Simulation summary

Bi$_2$RuAlO$_6$ (R$\bar{3}$, rhombohedral) by TPSS => density of states N(E) averaged over approximately E$_F$ ± 0.2 eV 0.424 states/eV per atom, spin polarization near the Fermi level -96.04 %, largest local spin magnetic moment μ$_{spin}$ 0.723 μ_B
NaZn$_2$ (P6/mmm, hexagonal), at 16 GPa by DFT-LDA => density of states N(E) averaged over approximately E$_F$ ± 0.2 eV 0.251 states/eV per atom
LiInPb$_2$O$_6$ (Pmm2, orthorhombic) by GGA-PBEsol (remark: doubtful) => density of states N(E) averaged over approximately E$_F$ ± 0.2 eV 0.040 states/eV per atom
CuO (P6$_3$mc, hexagonal) by GGA-PBEsol => density of states N(E) averaged over approximately E$_F$ ± 0.2 eV 1.114 states/eV per atom, shear modulus (VRH average) 19.71 GPa, Hill Young's modulus E$_H$ 56.66 GPa, C$_{11}$ 156.3 GPa, C$_{12}$ 129.2 GPa, C$_{13}$ 143.7 GPa; vs experimental value: CuO (C2/c): shear modulus 47 GPa (polycrystal, measured elastic data extrapolated to full density), Young's modulus 125 GPa (polycrystal, measured elastic data extrapolated to full density)
RuIr (P$\bar{6}$m2, hexagonal) by r²SCAN => density of states N(E) averaged over approximately E$_F$ ± 0.2 eV 0.906 states/eV per atom, ⟨v$_F$⟩ 5.388 10⁵ m/s
WReS$_4$ (P$\bar{6}$m2, hexagonal) by DFT-LDA => density of states N(E) averaged over approximately E$_F$ ± 0.2 eV 0.625 states/eV per atom, largest local spin magnetic moment μ$_{spin}$ 0.000 μ_B
AgCuAuSn (F$\bar{4}$3m, cubic) by DFT-LDA => density of states N(E) averaged over approximately E$_F$ ± 0.2 eV 0.228 states/eV per atom, ⟨v$_F$⟩ 10.84 10⁵ m/s
fluorite-type PtSn$_2$ (Fm$\bar{3}$m, cubic), -2.4% biaxial strain in the (001) plane by GGA-PBE => density of states N(E) averaged over approximately E$_F$ ± 0.2 eV 0.354 states/eV per atom, ⟨v$_F$⟩ 8.726 10⁵ m/s, energy relative to the unstrained structure 9.933 meV/atom, ⟨σ$_∥$⟩ (tension positive) -3.154 GPa
W$_2$MoN$_3$ (P$\bar{6}$m2, hexagonal), -1% biaxial strain in the (0001) plane by GGA-PBEsol => density of states N(E) averaged over approximately E$_F$ ± 0.2 eV 0.512 states/eV per atom, energy relative to the unstrained structure 4.579 meV/atom, ⟨σ$_∥$⟩ (tension positive) -7.556 GPa
Ni2InSb (P21), at 6 GPa by GGA-PBEsol => density of states N(E) averaged over approximately E$_F$ ± 0.2 eV 0.433 states/eV per atom
CoFe (Cmmm, orthorhombic) by GGA-PBEsol (remark: doubtful) => density of states N(E) averaged over approximately E$_F$ ± 0.2 eV 0.900 states/eV per atom, spin polarization near the Fermi level -64.42 %
Mn$_2$PtNi (Pmmm, orthorhombic), +0.5% biaxial strain in the (001) plane by GGA-PBEsol (remark: doubtful) => density of states N(E) averaged over approximately E$_F$ ± 0.2 eV 1.319 states/eV per atom, ⟨v$_F$⟩ 2.163 10⁵ m/s